Simulation summary

- SbInSeTe₂ (R3m): DFT (LDA) mean atomic volume 29 Å3/atom
- Bi₂AgAu₂Ni₃ (Amm2): PET-OMat-S (machine-learned potential) mean atomic volume 18 Å3/atom
- NaC9H7O7 (P-1), -1% uniaxial strain along [001]: DFT-r2SCAN total (electronic + ionic) dielectric constant 4
- CuAu₅Ag₄ (P2/m): DFT-PBEsol average DOS within approximately ±0.2 eV of the Fermi level 0.262 states/eV per atom, arithmetic mean of the Voigt and Reuss shear moduli 27.82 GPa, E_Hill 78.60 GPa, Hill-averaged Poisson ratio 0.412, polycrystalline longitudinal sound velocity 3.518 km/s, aggregate shear-wave velocity VS 1.358 km/s
- AlInTe₂ (R3m): TASK average DOS within approximately ±0.2 eV of the Fermi level 0.093 states/eV per atom
- PtPd (Pmmn): PBEsol+DMFT theoretical electronic band gap 0.0 eV
- PtCr₃ (Pm3̄m): DFT-r2SCAN elastic stiffness constant C44 185.6 GPa, Hill-averaged Poisson ratio 0.301, polycrystalline longitudinal sound velocity 6.239 km/s, aggregate shear-wave velocity VS 3.328 km/s, Debye temperature (elastic) 478.6 K
- HfZr2Pt4Bi4 (I-42m): DFT-HSE06 formation energy -0.9 eV per atom
- LiNbIrAl (F-43m): PET-OMAD-S (machine-learned potential) polycrystalline longitudinal sound velocity 5.350 km/s, aggregate shear-wave velocity VS 2.879 km/s, Debye temperature (elastic) 393.9 K
- AlAgMgSe₃ (Cm), 57% unlike-species pairs, Cm ordering: DFT-r2SCAN energy difference ΔE with respect to the Cm arrangement having 71% dissimilar-atom pairs 67.13 meV atom⁻¹
- AlIn₃NP₃ (P3m1): MACE-MPA-0 (machine-learned potential) mean atomic volume 22 Å3/atom
- CCl₃F₃Si (C2/m): rVV10 (remark: without LO-TO splitting) top zone-centre optical mode 1129 cm⁻¹
- InNiY (P6̄2m), +3% (101̄0) biaxial strain: OFR2 average DOS within approximately ±0.2 eV of the Fermi level 0.803 states/eV per atom
- Cd₄BeS₅ (I4̄), +1.5% (001) biaxial strain: DFT-PBEsol conduction-band effective mass 0.16 m0
- Ti2Ru4Ni2Al3Si (I4mm), -3% biaxial strain in the (001) plane: DFT-r2SCAN theoretical electronic band gap 0.0 eV
- Ga2Te3 (P61): r²SCAN0 theoretical electronic band gap 2.3 eV [expt.: Ga2Te3 (defect zincblende, F-43m): band gap 1.35 eV]
- ZnMgO₂ (P3m1), [112̄0] axis strained uniaxially by +3%: LDA+U theoretical electronic band gap 2.4 eV [expt.: ZnMgO2 (alloy, P63mc): band gap 4.5 eV (film)]
- Mo₅Nb₂ (I4/mmm), [110] axis strained uniaxially by -0.8%: DFT-PBEsol average DOS within approximately ±0.2 eV of the Fermi level 0.534 states/eV per atom, E_strained − E_unstrained 0.813 meV atom⁻¹, stress along the uniaxial loading direction (positive for tension) -2.095 GPa
- Ir₉CrSc₂ (P4/mmm): DFT-r2SCAN magnetic moment 0.1 μB per atom
- SnLi₄SiS₆ (Cm): r²SCAN+SOC (remark: doubtful: it includes the strain energy of another functional's geometry) formation energy -1.1 eV per atom
- CuAgRuCo (Pmm2): DFT-r2SCAN bulk modulus K 167 GPa
- In₃Pt₇ (C2/m), external pressure of 5 GPa: DFT-r2SCAN lattice parameter along the a axis 14.47 angstrom, lattice parameter b 4.050 angstrom, cell length c 5.676 angstrom, crystal density 17.55 g/cm^3, mean NN distance 2.778 angstrom, d_min(Pt–first shell) 2.744 angstrom
- C₁₀H₇I₂NO₃S (P1̄): PBEsol+D3(BJ) theoretical direct band gap 2.584 eV
- TaAs₂ (tantalum diarsenide) (C2/m): DFT-r2SCAN mean atomic volume 18 Å3/atom
- AgCu (P2₁/m): DFT-PBEsol average DOS within approximately ±0.2 eV of the Fermi level 0.299 states/eV per atom, Fermi velocity averaged over the Fermi surface 9.934 10⁵ m/s, arithmetic mean of the Voigt and Reuss shear moduli 27.91 GPa, E_Hill 78.43 GPa, Hill-averaged Poisson ratio 0.405, polycrystalline longitudinal sound velocity 4.157 km/s
- SnLi₂GeO₄ (Cm): PBE0 theoretical direct band gap 4.615 eV
- PtCu3Al (Imm2), +1.12% shear strain between [001] and [100]: DFT-r2SCAN average DOS within approximately ±0.2 eV of the Fermi level 0.296 states/eV per atom, E_strained − E_unstrained 0.262 meV atom⁻¹, shearing stress 0.584 GPa
- V₅S₄ (I4/m), +1% [001] uniaxial strain, lateral dimensions fixed: MS-B86bl theoretical electronic band gap 0.0 eV
- PbGe₂Cl₆ (C2/m), [100] axis strained uniaxially by -3%: rev-vdW-DF2 conduction-band effective mass 0.51 m0
- PtHfS₃Te (P3m1), [0001] axis strained uniaxially by +1.5%: MN15-L theoretical direct band gap 1.211 eV
- Sn₂CsBr₅ (I4/mcm), [110] axis strained uniaxially by +1.5%: DFT-PBEsol mean atomic volume 33 Å3/atom [expt.: unstrained Sn2CsBr5 (I4/mcm): volume 34.36 Å³/atom (diffraction)]
- CoIrSr₂Si₂ (P4̄m2): MS-PBEl average DOS within approximately ±0.2 eV of the Fermi level 0.515 states/eV per atom